DFT results

| compound | space group | case | measured | functional | remark | result |
|---|---|---|---|---|---|---|
| PdAg<sub>5</sub> | Cmmm | - | - | LDA | - | DOS near E<sub>F</sub> (about ±0.2 eV) 0.272 states/eV per atom |
| Au5Sn | C2/m | - | Au5Sn (ζ′, hcp, R32): formation enthalpy = -34.8 kJ/mol | GGA-PBEsol | - | formation energy per atom -0.1 eV atom⁻¹ |
| Y<sub>4</sub>PdZn<sub>2</sub>Al | R-3m | - | - | PET-OMat-S (machine-learned potential) | - | single-crystal elastic constant C44 26.71 GPa; Hill-averaged Poisson ratio 0.312; polycrystalline longitudinal sound velocity 4.311 km s⁻¹; transverse acoustic velocity v<sub>T</sub> in polycrystalline form 2.255 km s⁻¹; Debye temperature from elastic constants 265.1 K |
| MgYLa<sub>2</sub>O | P4/mmm | - | - | vdW-DF-cx | - | formation energy per atom -1.3 eV atom⁻¹ |
| alpha-arsenic telluride | C2/m | -2% (001) biaxial strain | unstrained As2Te3 (alpha, monoclinic, C2/m): highest zone-centre phonon = 200 cm⁻¹ (powder, 300 K, Raman spectroscopy) | PET-MAD-S 1.6+D3(BJ) (machine-learned potential) | without LO-TO splitting | highest-frequency Γ mode without LO–TO splitting 202 cm-1 |
| AgB | P-3m1 | - | - | RPA@r²SCAN | - | formation energy per atom 0.5 eV atom⁻¹ |
| ordered PbS<sub>0.25</sub>Se<sub>0.5</sub>Te<sub>0.25</sub> | R3m | - | - | r²SCAN | - | effective mass of electrons 0.41 m0 |
| SiO2 | P21/c | +0.75% biaxial strain in the (100) plane | unstrained SiO2 (rutile (stishovite), P42/mnm): highest zone-centre phonon = 967 cm⁻¹ (Raman scattering) | GGA-PBEsol | without LO-TO splitting | highest-frequency Γ mode without LO–TO splitting 1187 cm-1 |
| ZrNbAl<sub>4</sub> | P6/mmm | - | - | SCAN | doubtful: the cell and its end members may not have kept one structure | excess enthalpy over a mechanical mixture of P6/mmm NbAl<sub>2</sub> and P6/mmm ZrAl<sub>2</sub> 39.61 meV per atom |
| Ag<sub>3</sub>Sn | Pmm2 | - | Ag3Sn (Pmmn): band gap = 0 eV (a metal, no gap) | GGA-PBEsol | - | computed VBM–CBM gap 0.0 eV |
| Sc<sub>4</sub>Sb<sub>3</sub>S | Cmmm | cell parameters taken from Sc<sub>4</sub>As<sub>3</sub>S | - | rMS-RPBEl | - | computed VBM–CBM gap 0.0 eV |
| Ga<sub>4</sub>PNAs<sub>2</sub> | Pm | - | - | TPSS | doubtful: it includes the strain energy of another functional's geometry | excess enthalpy over a mechanical mixture of Pmc21 Ga<sub>2</sub>NAs and Pmc21 Ga<sub>2</sub>PAs 49.10 meV per atom |
| K<sub>2</sub>CdGeCl<sub>6</sub> | R3 | - | - | PET-OMat-S (machine-learned potential) | - | Voigt–Reuss–Hill shear modulus 6.06 GPa; Young's modulus (Voigt–Reuss–Hill average) 16.82 GPa; single-crystal elastic constant C11 42.47 GPa; single-crystal elastic constant C12 27.07 GPa; single-crystal elastic constant C13 19.52 GPa; single-crystal elastic constant C33 25.03 GPa |
| α-diplatinum silicide | - | -2.4% (100) biaxial strain | - | HSE | - | DOS near E<sub>F</sub> (about ±0.2 eV) 0.227 states/eV per atom; mean magnitude of the group velocity on the Fermi surface 11.08 10⁵ m/s; elastic strain energy 17.66 meV per atom; mean biaxial stress (tension positive) -7.514 GPa |
| MgRhCuZn | Pmmm | - | - | HSE | without LO-TO splitting | highest-frequency Γ mode without LO–TO splitting 310 cm-1 |
| ordered Ge<sub>0.5</sub>Si<sub>3.5</sub>C | R3m | -2% (0001) biaxial strain | - | HSE03 | - | DOS near E<sub>F</sub> (about ±0.2 eV) 0.083 states/eV per atom; elastic strain energy 9.490 meV per atom; mean biaxial stress (tension positive) -4.569 GPa |
| Tl<sub>2</sub>SnPbSe<sub>3</sub> | Cm | - | - | r²SCAN | - | mean first-shell distance ⟨R⟩ for the Se site 3.034 angstrom |
| ZnSnP<sub>2</sub> (zinc tin phosphide) | R3m | cell parameters taken from ZnSnAs<sub>2</sub> | - | GGA-PBEsol | - | lowest optical-branch frequency at the BZ center (negative for an imaginary mode) 65.22 cm-1 |
| L1₂-ordered Pd<sub>3</sub>Ag | - | -2.25% equibiaxial strain in (001), other strain components zero | - | MN12-SX | - | DOS near E<sub>F</sub> (about ±0.2 eV) 0.555 states/eV per atom |
| LT-zirconium molybdate | - | +1.6% (001) biaxial strain | - | B1WC | - | computed direct band gap 4.745 eV |
| ordered AlP<sub>0.5</sub>As<sub>0.5</sub> | Pmn2<sub>1</sub> | - | - | PET-OMAD-S (machine-learned potential) | - | Debye temperature from elastic constants 423.5 K |
| Zn<sub>3</sub>Ga<sub>2</sub>Se<sub>6</sub> | R3 | - | - | GGA-PBEsol | - | lowest optical-branch frequency at the BZ center (negative for an imaginary mode) 51.88 cm-1 |
| ordered Mg<sub>0.25</sub>Cd<sub>0.25</sub>Zn<sub>0.5</sub>Se<sub>0.5</sub>S<sub>0.5</sub> | C2 | - | - | CAM-B3LYP | - | computed VBM–CBM gap 5.3 eV |
| Ti<sub>3</sub>Pt<sub>4</sub> | I4/mmm | +0.8% uniaxial strain parallel to [100] | - | MEAM (force field) | without LO-TO splitting | highest-frequency Γ mode without LO–TO splitting 318 cm-1 |